{"compound": "HfZrSnSiO8", "space_group": "Pmmm", "system": "+4.5% shear strain between [010] and [100]", "method": "HSE06@PBE", "calculated band gap [eV]": 3.64}
{"compound": "Hf3Ta3Al2C4", "space_group": "#156", "method": "rVV10", "remark": "doubtful: it includes the strain energy of another functional's geometry", "formation energy [eV per atom]": -0.65}
{"compound": "RuPtAgAl", "space_group": "#131", "method": "PET-OMat-S (machine-learned potential)", "volume [Å³ per atom]": 15.2}
{"compound": "AuCd", "space_group": "#194", "method": "r²SCAN", "formation energy [eV per atom]": -0.19, "lab value": "AuCd (phase not stated): formation enthalpy = -9.28 kcal/mol (298.15 K)"}
{"compound": "bismuth selenobromide", "space_group": "#62", "system": "lattice parameters set to BiSeI values", "method": "HSE06@PBE", "calculated smallest direct gap [eV]": 2.171, "lab value": "BiSeBr (Pnma): smallest direct gap = 1.54 eV (film, room-temperature photoluminescence peak)"}
{"compound": "LuGa2AlO6", "space_group": "#146", "method": "PBEsol", "calculated smallest direct gap [eV]": 3.562}
{"compound": "AuGaH4", "space_group": "#65", "method": "LDA", "density of states within about 0.2 eV of the Fermi level [states/eV per atom]": 0.037}
{"compound": "ordered CdS0.5Se0.5", "space_group": "#115", "method": "HSE06@PBE", "calculated band gap [eV]": 1.50}